Crystal & Symmetry & System & Method & Result & observed \\
\hline
vacancy-ordered double perovskite cesium hexachloroplatinate & - & - & r²SCAN+rVV10 & volume 28.9 Å³ per atom & volume 29.41 Å³/atom (diffraction) \\
Li2Sr3In & P-3m1 & - & r2SCAN meta-GGA & Im ε_inter at ħω = 3 eV 3.9; Im ε_inter at ħω = 5 eV 1.8 & - \\
VFe3Pt4 & Pmma & - & r2SCAN meta-GGA & 3d-projected electron count per V site in the occupied bands 3.8; DOS-weighted average of E − EF over occupied V 3d states -2.19 eV; 3d-projected electron count per Fe site in the occupied bands 6.5; DOS-weighted average of E − EF over occupied Fe 3d states -3.34 eV; 5d-projected electron count per Pt site in the occupied bands 9.0; DOS-weighted average of E − EF over occupied Pt 5d states -3.92 eV & - \\
Ni3IrGa & P21/c & 193Ir Mössbauer resonance & r2SCAN meta-GGA & isomer shift at Ir nuclei with respect to a metallic Ir absorber 0.57 mm/s & - \\
NaHS4 & P-1 & - & r²SCAN+rVV10 & H–S nearest-neighbor distance 1.35 Å; S–S nearest-neighbor distance 1.97 Å; Na–S nearest-neighbor distance 2.79 Å & - \\
AsTe2 & P21 & - & r²SCAN+rVV10 & volume 31.0 Å³ per atom & - \\
HfZrAuN & Cmcm & - & r2SCAN meta-GGA & 450 nm reflectance 48 %; 550 nm reflectance 56 %; 633 nm reflectance 56 %; 650 nm reflectance 57 % & - \\
NaPb & I41/acd & - & r2SCAN meta-GGA & shear modulus 11.0 GPa; elastic modulus (E) 27.3 GPa; Poisson's ratio 0.25; ρ_calc 6.11 g cm⁻³; bulk modulus of elasticity 17.8 GPa; universal anisotropy index A^U 0.14 & - \\
NiRhGaAl & Pmmm & - & r2SCAN meta-GGA & Im ε_inter at ħω = 3 eV 9.4; Im ε_inter at ħω = 5 eV 7.1 & - \\
Sn3Se & Pmm2 & - & r²SCAN+rVV10 & L* 84; color coordinate a* 1; CIELAB b* -3; C* 3 & - \\
Ba2ZnSnN & P21/m & - & r²SCAN+rVV10 & total magnetic moment per atom 0.07 μB per atom & - \\
ZrTiSi2 & Pmn21 & - & HSE06 hybrid DFT & calculated band gap 0.00 eV & - \\
C14H14CuIN2O2 & Pc & - & r²SCAN+rVV10 shifted to the HSE06 gap & refractive index along the b axis at 589 nm 1.80; real part of the refractive index for E ∥ c at 589 nm 1.96; index of refraction for 589 nm light polarized perpendicular to the bc-plane 2.08 & - \\
BaP2 & Pc & - & r²SCAN+rVV10 & bulk modulus B0 38 GPa & - \\
Cu3(SeO3)2I2 & C2/m & - & r²SCAN+U+rVV10 & calculated lowest direct bandgap 1.05 eV; calculated Eg^SOC 0.77 eV & - \\
FeIn2TiO6 & P1 & - & r²SCAN+U shifted to the HSE06 gap & calculated E_onset − Eg 0.46 eV; direct absorption edge (α = 10 μm⁻¹) 3.66 eV; direct-transition absorption coefficient α(589 nm) 0.099 per μm; limiting efficiency of a 0.5-micrometre-thick solar cell based on the direct absorption spectrum 11.2 % & - \\